| Formula | Symmetry | System | Theory | Remark | Result | expt. |
|---|---|---|---|---|---|---|
| RhSn₂ | Fm3̄m | - | OFR2 | - | density of states within about 0.2 eV of the Fermi energy 0.385 states/eV per atom; average band velocity magnitude at E_F 8.410 10⁵ m/s | - |
| LaZrPd₂Sb₂ | P3̄m1 | - | r²SCAN | - | lowest zone-center optical phonon frequency (negative if imaginary) 38.71 cm⁻¹ | - |
| ordered Zn₀.₂₅Cd₀.₇₅Se | P4̄3m | - | HSE | - | calculated band gap 1.70 eV | - |
| LuCo₂Ge₂ | I4/mmm | - | GGA-PBEsol | - | V/N 14.8 Å³/atom | - |
| CsAg₂Br₃ | Immm | - | WC | - | E_f -1.01 eV atom⁻¹ | - |
| Ga₂Se₂Te | R3̄m | on the lattice of Sb2Se2Te | LDA (VWN) | - | calculated band gap 0.00 eV | - |
| HfZr₂NiRu₂ | I4mm | - | r²SCAN | - | density of states within about 0.4 eV of the Fermi energy 0.645 states/eV per atom; frequency of the highest optical mode at Γ in the computed cell 232.1 cm⁻¹ | - |
| B2 nickel monoaluminide | - | +3% shear strain between [110] and [001] | HSE | - | density of states within about 0.2 eV of the Fermi energy 0.299 states/eV per atom; average band velocity magnitude at E_F 9.648 10⁵ m/s; strain energy 4.046 meV atom⁻¹; shear stress 3.675 GPa | - |
| ordered LiSn₀.₅Ge₀.₅SeS | Cm | - | GGA-PBEsol | - | bulk modulus 27 GPa | - |
| Ge₂Pb₇C | R3m | - | r²SCAN | - | V/N 32.9 Å³/atom | - |
| ordered In₀.₅Ga₀.₅S | P2₁/m | +0.8% biaxial strain in the (010) plane | LDA | without LO-TO splitting | highest Γ-point phonon frequency 423 cm⁻¹ | - |
| PbGe₂Si₂ | R3m | on the lattice of SnGe2Si2 | GGA-PBEsol | - | lowest zone-center optical phonon frequency (negative if imaginary) 28.71 cm⁻¹ | - |
| Y₃C₂ | P3̄m1 | - | rev-vdW-DF2 | - | V/N 20.6 Å³/atom | - |
| AlB3P2As2 | P3m1 | +2% biaxial strain in the (0001) plane | r²SCAN | - | strain along the (0001) plane normal -0.413 % | - |
| epsilon-InSe | P-6m2 | +2.4% uniaxial strain along [0001], other dimensions held | HSE06+D3 | without LO-TO splitting | highest Γ-point phonon frequency 229 cm⁻¹ | unstrained InSe (P-6m2): highest zone-centre phonon 226 cm⁻¹ (Raman scattering) |
| LuAuTe₂ | R3̄m | - | OFR2 | - | E_f -0.78 eV atom⁻¹ | - |
| ordered Sr₀.₅Ca₀.₅O₂ | P2/c | - | GGA-PBEsol | - | m_h* (harmonic average over directions) 1.482 m₀; modulus of rigidity (Hill average) 40.06 GPa; E_VRH 104.0 GPa; frequency of the highest optical mode at Γ in the computed cell 886.2 cm⁻¹; energy relative to the composition-weighted average of SrO₂ and CaO₂ in their C2/c forms 12.21 meV atom⁻¹; ν_H 0.298 | - |
| InGa₃NP₂As | Pmm2 | +3% biaxial strain in the (001) plane | HSE | - | calculated band gap 0.75 eV | - |
| ordered CdS₀.₂₅Se₀.₂₅Te₀.₅ | R3m | +1% biaxial strain in the (0001) plane | DSH+SOC | - | calculated minimum direct band gap 0.954 eV | - |
| ordered Mg₀.₅Zn₀.₂₅Cd₀.₂₅Te | Pm | - | GGA-PBEsol | - | static relative permittivity 9.5 | - |
| Nb₂Pd | Fmmm | +0.5% biaxial strain in the (100) plane | r2SCAN+rVV10 | - | density of states within about 0.2 eV of the Fermi energy 0.683 states/eV per atom; average band velocity magnitude at E_F 5.299 10⁵ m/s; strain energy 0.457 meV atom⁻¹; mean in-plane stress σ_∥ (positive = tensile) 0.882 GPa | - |
| Hf₂ZrLiN | P4/mmm | - | PET-OMat-S (machine-learned potential) | - | lowest zone-center optical phonon frequency (negative if imaginary) 112.6 cm⁻¹ | - |
| BaSr₂Mn₂O₈ | R3m | - | HSE | - | E_f -2.18 eV atom⁻¹ | - |
| ordered MgGe₀.₅Si₀.₅Sb₂ | I4̄ | - | GGA-PBEsol | - | C13 37.50 GPa; C33 53.48 GPa; C44 26.16 GPa; ν_H 0.320; longitudinal wave velocity of the polycrystalline aggregate 4.003 km/s; polycrystalline transverse sound velocity 2.061 km/s | - |
| YInN₂ | I4₁/amd | - | PET-OMAD-S (machine-learned potential) | - | bulk modulus 165 GPa | - |
| SrPdRhGe₂ | I4̄m2 | - | HSE | without LO-TO splitting | highest Γ-point phonon frequency 221 cm⁻¹ | - |
| Ga₇Sb₅As₂ | R3m | - | GAM | - | E_f -0.19 eV atom⁻¹ | - |
| LaYCuZn | F-43m | - | PET-OMat-S (machine-learned potential) | - | E_f -0.25 eV atom⁻¹ | - |
| FePtO₃ | R3̄ | - | HSE | not the ground state | maximum site-projected spin moment 3.901 Bohr magnetons | - |
| FeSi | Pm-3m | at 3 GPa | HSE | doubtful: the average over energy may be far from the value at the Fermi level itself, and can even change the other way | density of states within about 0.2 eV of the Fermi energy 0.041 states/eV per atom | - |
| ZnIn₂SnO₆ | R3 | +2.4% uniaxial strain along [0001] | GGA-PBEsol | - | lowest zone-center optical phonon frequency (negative if imaginary) 101.7 cm⁻¹ | - |
| RhPt₅ | Cmmm | -1.5% biaxial strain in the (010) plane | HSE | - | lowest zone-center optical phonon frequency (negative if imaginary) 93.55 cm⁻¹ | - |